Buckingham (force field) predicts that orthorhombic TiO<sub>2</sub> (Pnma) (remark: doubtful: it relaxed to a cell whose proportions differ from the given one's by over 8%) has an atomic volume of 17.2 Å3/atom. Experiment gives TiO2 (P42/mnm) a volume of 10.39 Å³/atom (diffraction).
PBEsol+U gives Pb2HfTiO6 (P4mm) (-0.75% biaxial strain in the (100) plane) an atomic volume of 13.3 Å3/atom.